Simulation summary

formula	space group	system	method	volume [Å³ per atom]	expt.
Be2Ta	Fd-3m	at 9 GPa	SevenNet-l3i5 (machine-learned potential)	11	-
HfV4C3	P63/mmc	+1% uniaxial strain along [0001]	DFT-PBEsol	11	-
rocksalt germanium monoselenide	No. 225	-	DFT (LDA)	21	GeSe (Pnma): volume 22.57 Å³/atom (diffraction)
trigonal Mn₂PI	No. 156	-	rev-vdW-DF2	23	-
Ga5P2As2Sb	R3m	-3% biaxial strain in the (0001) plane	DFT-PBE	23	-
Ga3As2Sb	I-4m2	-	PBE+D3	26	-
AlInAs2	P-3m1	-	rVV10	26	-
Heusler LiAg₂Sn	-	-	DFT (LDA)	17	volume 17.90 Å³/atom (293 K, diffraction)
rhombohedral PbGeAs₂	No. 160	-	rev-vdW-DF2	31	-
Sn	Fm-3m	-	LAK	30	Sn (I41/amd): volume 27.05 Å³/atom (diffraction)
tetragonal Cu₅FBr₄	No. 139	at 3 GPa	WC	18	-
tetragonal TaW₄GeSi₉	No. 107	under biaxial strain of +1% in the (001) plane	PET-OMAD-S (machine-learned potential)	14	-
Al4SbPS3	P-6m2	at 2 GPa	PBE+D3(BJ)	20	-
ZrC	P63mc	-	DFT-PBE	15	ZrC (Fm-3m): volume 12.98 Å³/atom (298 K, diffraction)
tetragonal Ti₂PdZn	No. 123	under biaxial strain of -1% in the (001) plane	DFT-PBEsol	15	-
TbMn6Sn4Ge2	P6/mmm	-	DFT-PBE	17	-
monoclinic ordered Si₀.₅Sn₀.₅	No. 6	-	GFN1-xTB (tight binding)	26	-
Zn4SSeTe2	P2/m	-	DFT-PBE	21	-
hexagonal GdZn₂	No. 191	at 3 GPa	DFT-PBEsol	19	-
hexagonal boron nitride	No. 194	under biaxial strain of -1% in the (0001) plane	rVV10	9	unstrained BN (P63/mmc): volume 9.04 Å³/atom (diffraction)
hexagonal zirconium mononitride	No. 194	-	AM05	12	ZrN (Fm-3m): volume 11.99 Å³/atom (diffraction)
rutile germanium oxide	No. 136	under biaxial strain of +1% in the (001) plane	DFT-PBE	10	unstrained GeO2 (P42/mnm): volume 9.20 Å³/atom (diffraction)
monoclinic NiPt₃Si₄	No. 6	-	DFT-PBE	15	-
cubic sodium selenoantimonate	-	under biaxial strain of +2.4% in the (001) plane	DFT-PBE	28	unstrained Na3SbSe4 (I-43m): volume 26.38 Å³/atom (diffraction)